First-principles data

[PBE0@PBE] hexagonal lithium peroxide, +1.5% biaxial strain parallel to (0001): calculated electronic band gap = 5.25 eV; vs expt.: unstrained LiO (P63/mmc): optical gap 3.0 eV (powder, 295 K, UV/Vis diffuse reflectance)
[GW (G0W0@PBE)] wurtzite GaN (P63mc), +3% biaxial strain in the (11-20) plane, other dimensions held: calculated electronic band gap = 2.04 eV; vs expt.: unstrained GaN (wurtzite, P63mc): band gap 3.4 eV (optical)
[WC] 3C-germanium carbide: calculated electronic band gap = 1.54 eV
[HSE06] trigonal NiCrSe2 (P-3m1): calculated electronic band gap = 0.00 eV
[PBEsol] orthorhombic ordered Ti0.25Zr0.75O2 (Pmm2), lattice parameters set to HfZr3O8 values: calculated electronic band gap = 2.39 eV
[LDA] VPS4, two-dimensional crystal: calculated electronic band gap = 0.00 eV
[PBE] beta-Ge3N4 (P63/m), -1% uniaxial strain along [0001]: calculated electronic band gap = 1.89 eV
[HSE06@PBE] orthorhombic Zr2PbBaO6 (Pmm2): calculated electronic band gap = 4.83 eV
[HSE06@PBE] cubic SnZrMg2O6 (Fm-3m): calculated electronic band gap = 2.41 eV
[HSE06] tetragonal Zr2PbSrO6 (P4/mmm): calculated electronic band gap = 4.31 eV
[PBE] BaSi6N8 (Imm2), +0.5% biaxial strain in the (100) plane: calculated electronic band gap = 3.25 eV
[HSE06@PBE] orthorhombic NbTl3S2Se2 (Fmm2), -1.2% biaxial strain parallel to (001): calculated electronic band gap = 2.27 eV
[r2SCAN] vanadium disulfide, two-dimensional crystal, +2.4% in-plane biaxial strain (remark: doubtful: so small a gap may close between the k-points): calculated electronic band gap = 0.10 eV
[PBEsol0] BiSbTe3 (P21/m): calculated electronic band gap = 0.92 eV
[r2SCAN] orthorhombic NbTiN2 (Imma): calculated electronic band gap = 0.00 eV
[LDA] monoclinic Ge3C (P2/m), -1.2% biaxial strain parallel to (001): calculated electronic band gap = 0.00 eV
[PBEsol] trigonal magnesium antimonide (P-3m1), under biaxial strain of -3% in the (10-10) plane, other dimensions fixed: calculated electronic band gap = 0.00 eV; vs expt.: unstrained Mg3Sb2 (hexagonal, P-3m1): band gap 0.82 eV
[RPBE] 2H-silicon carbide: calculated electronic band gap = 2.37 eV; vs expt.: band gap 3.3 eV (2H, 298 K, indirect, approximate)
[PBE] orthorhombic GeNb3C3Sn (Pmm2): calculated electronic band gap = 0.00 eV
[r2SCAN] orthorhombic PtRu11 (Pmm2), +1.5% uniaxial deformation along [100]: calculated electronic band gap = 0.00 eV
[GW (G0W0@PBEsol)] Mo2SeTe3 (P3m1): calculated electronic band gap = 0.93 eV
[r2SCAN] trigonal Mo3W2NbC6 (P3m1), +1.5% uniaxial deformation along [11-20]: calculated electronic band gap = 0.00 eV
[PBE] orthorhombic manganese sulfide (Cmc21), lattice parameters set to MnSe values: calculated electronic band gap = 1.95 eV
[PBE+D3] trigonal Sn6In3CuAu2 (P3m1), under biaxial strain of +1.6% in the (0001) plane, other dimensions fixed: calculated electronic band gap = 0.00 eV
[r2SCAN] trigonal Al10NbW (P312), -3% uniaxial deformation along [0001]: calculated electronic band gap = 0.00 eV
[PBEsol] wurtzite MgSe (P63mc): calculated electronic band gap = 2.52 eV; vs expt.: MgSe (zinc blende, F-43m): band gap 4.05 eV (300 K)
[HSE06] 1T-hafnium disulfide (P-3m1), +1% biaxial strain parallel to (0001): calculated electronic band gap = 1.67 eV; vs expt.: unstrained HfS2 (P-3m1): band gap 1.96 eV
[r2SCAN] InGaZnO4 (R3m): calculated electronic band gap = 1.77 eV; vs expt.: InGaZnO4 (phase not stated): band gap 3.4 eV
[r2SCAN] Hf3Nb3Al6C10 (P3m1), at 10 GPa: calculated electronic band gap = 0.00 eV
[LDA+U] rhombohedral FeBi2ScO6 (R3), +2.25% biaxial strain parallel to (0001) (remark: not the ground state): calculated electronic band gap = 2.08 eV
[PBEsol] monoclinic ZrGe2SiO8 (C2/m): calculated electronic band gap = 2.23 eV
[PBEsol] tetragonal PtCo2Ir (I-4m2), +0.5% biaxial strain parallel to (100): calculated electronic band gap = 0.00 eV